crystal  space group  system  functional  remark  result  experiment
La2Mo2O9  P1  -  r²SCAN+rVV10  -  net spin moment 0.00 μB/atom  -
Ag2ZnSnTeSe3  Cm  neutral vacancy on the Ag sublattice  r²SCAN+rVV10  -  vacancy-induced change in total magnetic moment 0.00 Bohr magnetons  -
rubicline (RbAlSi3O8)  -  -  r²SCAN+rVV10  -  theoretical VBM–CBM gap 5.57 eV  -
MgCrO4  Cmcm  -  DFT-r2SCAN  -  mass density 3.22 g/cm3; formation energy ΔEcp relative to the most competing phases -82 meV per atom; E_coh 5.04 eV atom⁻¹  -
Y7Mn8ScTe8O48  P-1  -  r²SCAN+U  -  E_f -2.27 eV atom⁻¹  -
NbWB  Cmcm  -  DFT-r2SCAN  -  bulk modulus 292 GPa  -
CsSc(SeO3)2  Pnma  -  r²SCAN+rVV10  -  shear modulus 19 GPa; Young's modulus (Y) 49 GPa  -
Pd4Pt3  C2/m  -  DFT-r2SCAN  -  shear modulus 49 GPa; Young's modulus (Y) 136 GPa  -
Lu16O15Se8S  Cm  -  r²SCANh  -  theoretical VBM–CBM gap 3.18 eV  -
ErMo6S8  R-3  (11-20) surface  DFT-r2SCAN  -  r²SCAN adsorption energy E_ads of molecularly adsorbed CO2 -0.42 eV  -
LiPd2Ag  I4/mmm  -  DFT-r2SCAN  -  net spin moment 0.00 μB/atom  -
AgZnInTe3  Cm  -  DFT-HSE06  -  theoretical minimum direct band gap 1.01 eV; theoretical band gap in the presence of spin-orbit coupling 0.85 eV  -
ramsayite (Na2Ti2Si2O9)  -  -  r²SCAN+U  -  shear modulus 68 GPa; Young's modulus (Y) 169 GPa  -
Cu2ZnSiTe4  I-4  -  DFT-HSE06  -  theoretical VBM–CBM gap 1.42 eV  Cu2ZnSiTe4 (stannite, I-42m): band gap = 1.47 eV (300 K, direct)
Sc2SiTe  R-3m  -  DFT-PBEsol  -  shear modulus 41 GPa; Young's modulus (Y) 103 GPa  -
BaCu2Sb2  P4/nmm  -  DFT-r2SCAN  -  bulk modulus 63 GPa  -
ordered Sr0.5Ca0.5N  C2/m  (401)-oriented surface  DFT-r2SCAN  may be polar  γ_surf 0.66 J/m²  -
La2IrO6  P21/c  (10-2)-oriented surface  RPBE  -  DFT (RPBE) adsorption energy for H* -1.23 eV; ΔE_CH3* (RPBE) 0.05 eV; E_ads(H) − E_ads(CH3) (RPBE) -1.28 eV  -
Nd2Ni11BeGe8  Amm2  ISPIN = 1  DFT-r2SCAN  -  mean atomic volume 13.8 Å³/atom  -
EuCu4P3  P4/mmm  -  r²SCAN+rVV10  the magnetic order is undecided  net spin moment 0.83 μB/atom  -
ordered CdTe0.2Se0.8  P3m1  -  G0W0 with spin-orbit coupling  -  theoretical VBM–CBM gap 0.78 eV  CdTe0.2Se0.8 (alloy, P63mc): band gap = 1.56 eV (film, optical absorption)
ordered GaSb0.5P0.5  I-42d  (211)-oriented surface  DFT-r2SCAN  -  γ_surf 0.74 J/m²  -
Cu2ZnSnTe2Se2  P1  (1-11) surface  DFT-r2SCAN  may be polar  γ_surf 0.39 J/m²  -
Sb2Se2S  R-3m  N substituting for Se  the study of a defect (r²SCAN+rVV10, against HSE06's band edges)  -  defect formation energy E_f (EF at midgap, most favorable chemical potentials) 2.40 eV  -
Sr2TiO4  Pbam  -  DFT-r2SCAN  -  E_f -3.21 eV atom⁻¹  Sr2TiO4 (I4/mmm): formation enthalpy = -2288 kJ/mol (298 K, Kubaschewski's thermochemical tables)
Ba9Ca17PdO27  P3m1  -  DFT-PBEsol  -  shear modulus 56 GPa; Young's modulus (Y) 141 GPa  -
Zr4ZnGa10Al  P4mm  -  DFT-PBEsol  -  mass density 7.19 g/cm3; formation energy ΔEcp relative to the most competing phases 28 meV per atom; total DOS at the Fermi energy 0.24 per eV per atom  -
Mg16Hf7NbO32  C2/m  -  DFT-r2SCAN  -  mean atomic volume 12.7 Å³/atom  -
Rb2MgSnTe4  I-42m  -  DFT-r2SCAN  -  mean atomic volume 37.1 Å³/atom  -
MnRh3  Pm-3m  -  r²SCAN+rVV10  -  mass density 11.13 g/cm3; formation energy ΔEcp relative to the most competing phases 7 meV per atom; E_coh 5.45 eV atom⁻¹; total DOS at the Fermi energy 1.00 per eV per atom  -
CaCu3O4  Pm-3n  ion: O, by: vacancy, directions: 1  a search for hops corrected in HSE06 (with a learned potential, which alone relaxed some or all structures)  here with no correction for the supercell's size  V_O hopping barrier E_mig for the easiest percolating pathway at the HSE06 level 0.45 eV  -
Gd3CdO  Pm-3m  -  DFT-r2SCAN  -  E_f -1.37 eV atom⁻¹  -